BaN2 (space group C2/c) was studied in r²SCAN+rVV10, where its volume equals 18.2 Å³/atom. When it is measured, the volume is 18.39 Å³/atom (295 K, diffraction).

Th2Si3 (thorium silicide) (space group Imm2) was studied in r2SCAN meta-GGA, where its G equals 46 GPa and its modulus of elasticity in tension equals 119 GPa.

Ba2NF (space group R-3m) was studied in DD-RSH-CAM with spin-orbit coupling, where its calculated lowest direct band-to-band transition energy minus band gap in DD-RSH-CAM equals 0.00 eV.

NbCuGe (space group Pnma) was studied in r2SCAN meta-GGA, where its E_form equals -0.34 eV/atom.